PET-OMAD-S (machine-learned potential) run on calcium zinc tungsten oxide Ca2ZnWO6 [Fm-3m] finished: volume per atom = 12.0 Å3/atom
r²SCAN run on titanium cobalt silicide Ti3Co2Si3 [Cmcm], +2.4% uniaxial strain parallel to [010] finished: unit-cell parameter a = 3.629 Å, lattice parameter b = 9.854 Å, cell parameter along the c axis = 12.14 Å, ρ = 5.291 g/cm3, average nearest-neighbor distance = 2.357 Å, shortest bond length from Co to its first coordination sphere = 2.206 Å
HSE06 run on Pd-Sn compound Pd3Sn [Fm-3m] finished: E_f = -0.65 eV atom⁻¹
PBEsol run on L10 PtFe [P4/mmm] (remark: not the ground state) finished: volume per atom = 13.3 Å3/atom [experiment: volume = 13.80 Å³/atom (diffraction)]
rev-vdW-DF2 run on C6H6AlIO2 [P-1], at 1 GPa (remark: doubtful) finished: me* = 4.45 m0
HISS run on thiourea (CH4N2S) phase VI [Pnma], P = 6 GPa finished: me* = 1.44 m0
PBEsol run on Ge6S3Se2Te [Cm], ε_biax = +2.4% in the (001) plane, all other strains zero finished: total energy per atom referenced to zero strain = 9.718 meV atom⁻¹, half-trace of the in-plane stress tensor (compression negative) = 2.999 GPa
r2SCAN+D3(BJ) run on C13H6S12 [P-1] finished: volume per atom = 14.9 Å3/atom [experiment: volume = 15.35 Å³/atom (150 K, diffraction)]